Within DFT (PBEsol), Y₃InC (Pm-3m, #221) (+2.4% biaxial strain in the (110) plane) (remark: without LO-TO splitting) is found to have an ω_max(Γ) of 324 cm^-1.
Within PET-OMAD-S+D3(BJ) (machine-learned potential), sphalerite-type cadmium(II) selenide (remark: without LO-TO splitting) is found to have an ω_max(Γ) of 177 cm^-1. When it is measured, the zone-centre TO phonon is 169 cm⁻¹ (zincblende, 300 K).
WMoS₂Te₂ (P-6m2, #187) (+0.5% uniaxial strain along [0001]) was studied in PBE+D3(BJ) (remark: without LO-TO splitting), where its ω_max(Γ) equals 432 cm^-1.
Within PET-MAD-S 1.6 (machine-learned potential), CsCl-type AgLa (+2% biaxial strain in the (001) plane, other dimensions held) (remark: without LO-TO splitting) is found to have an ω_max(Γ) of 81 cm^-1.
NaLaHf₂O₆ (P4/mmm, #123) was studied in DFT (PBE) (remark: without LO-TO splitting), where its ω_max(Γ) equals 776 cm^-1.
Within GFN1-xTB (tight binding), ZnAg6Cl8 (Fm-3m) (remark: without LO-TO splitting) is found to have an ω_max(Γ) of 237 cm^-1.
wurtzite aluminium antimonide (+1% biaxial strain in the (11-20) plane) was studied in DFT (PBEsol) (remark: without LO-TO splitting), where its ω_max(Γ) equals 313 cm^-1. In the lab, unstrained AlSb (F-43m) shows a highest zone-centre phonon of 319 cm⁻¹ (infrared reststrahlen reflectivity).
Within DFT (PBEsol), Cd₂SSe (R-3m, #166) (remark: without LO-TO splitting) is found to have an ω_max(Γ) of 218 cm^-1.
Within PET-OMAD-S (machine-learned potential), SnSi₂C₃ (P3m1, #156) (-2% biaxial strain in the (0001) plane) (remark: without LO-TO splitting) is found to have an ω_max(Γ) of 921 cm^-1.
Within PET-MAD-S 1.6 (machine-learned potential), Al8P3As2Sb3 (P3m1) (remark: without LO-TO splitting) is found to have an ω_max(Γ) of 445 cm^-1.
Within DFT-LDA, a 2D sheet of MoSTe (+3% biaxial strain in its plane) (remark: without LO-TO splitting) is found to have an ω_max(Γ) of 404 cm^-1.
Within PET-OMat-S (machine-learned potential), RbGeBrI₂ (Cm, #8) (+3.6% uniaxial strain along [001], other dimensions held) (remark: without LO-TO splitting) is found to have an ω_max(Γ) of 187 cm^-1.